{"formula": "AgCu2I4 (silver copper iodide)", "sg": "P-42m, no. 111", "case": "neutral vacancy on the I sublattice, 28-atom supercell, referenced to the pure elements", "xc": "PBEsol", "formation energy [eV]": 1.30}
{"formula": "TaNbO5 (tantalum niobium oxide)", "sg": "Pmc2_1, no. 26", "xc": "r²SCAN", "remark": "doubtful", "hole mass (harmonic mean over directions) [m_e]": 4.590}
{"formula": "1T-PdS2", "sg": "P-3m1, no. 164", "observed": "PdS2 (Pbca): band gap = 0.7 eV", "xc": "PBEsol+DMFT", "calculated band gap [eV]": 0.00}
{"formula": "Mg3Zn8Al intermetallic", "sg": "R3m, no. 160", "xc": "SCAN+rVV10", "remark": "doubtful", "density of states within about 0.4 eV of the Fermi level [states/eV per atom]": 0.252}
{"formula": "CaLaPd2As2 (calcium lanthanum palladium arsenide)", "sg": "P-3m1, no. 164", "xc": "PBEsol", "density of states within about 0.4 eV of the Fermi level [states/eV per atom]": 0.367}
{"formula": "Cu3AlTe4 (copper aluminum telluride)", "sg": "P-43m, no. 215", "case": "Sn atom occupying an Al lattice site, 1/4 substitution", "xc": "HSE06", "density of states within about 0.4 eV of the Fermi level [states/eV per atom]": 0.430}
{"formula": "IrPt2", "sg": "P-3m1", "xc": "PBEsol", "density of states within about 0.4 eV of the Fermi level [states/eV per atom]": 1.373}
{"formula": "TiMnFePt intermetallic", "sg": "F-43m, no. 216", "xc": "AM05", "magnetic moment [μB per atom]": 1.23}
{"formula": "SrSnO3 (strontium tin oxide)", "sg": "P2_1/m, no. 11", "case": "neutral H interstitial, 30-atom supercell, referenced to the pure elements", "xc": "PBEsol+D3(BJ)", "remark": "doubtful: it includes the strain energy of another functional's geometry", "formation energy [eV]": 0.35}
{"formula": "Li2RuBr6 (lithium ruthenium bromide)", "sg": "P-31m, no. 162", "case": "freestanding sheet, thickness 1 layer", "xc": "rVV10", "work function [eV]": 6.37}
{"formula": "MgSnAt4", "case": "neutral vacancy on the Sn sublattice in a sheet, 36-atom supercell, referenced to the pure elements", "xc": "HSE06", "remark": "doubtful: it includes the strain energy of another functional's geometry", "formation energy [eV]": 2.11}
{"formula": "Cs2CuMnCl6 (cesium copper manganese chloride)", "sg": "I4/mmm, no. 139", "case": "(100) facet, 7.2 Å thick film", "xc": "r2SCAN+rVV10", "magnetic moment [μB per atom]": 0.40}
{"formula": "NaRuPb2O6 (sodium ruthenium lead oxide)", "sg": "P2_1/c, no. 14", "case": "(001) facet, 12.1 Å thick film", "xc": "r²SCAN", "magnetic moment [μB per atom]": 0.13}
{"formula": "CsAu2F7 (cesium gold fluoride)", "sg": "C2/c, no. 15", "case": "(001) facet, 12.6 Å thick film", "xc": "r2SCAN+D3(BJ)-ATM", "calculated band gap [eV]": 2.42}
{"formula": "Pb3Sn2Se5 (lead tin selenide)", "sg": "Immm, no. 71", "case": "(100) facet, 8.5 Å thick film", "xc": "HSE06", "calculated band gap [eV]": 1.44}
{"formula": "IrNi2Sb6", "sg": "P-31m", "xc": "r²SCAN", "volume [Å³ per atom]": 21.6}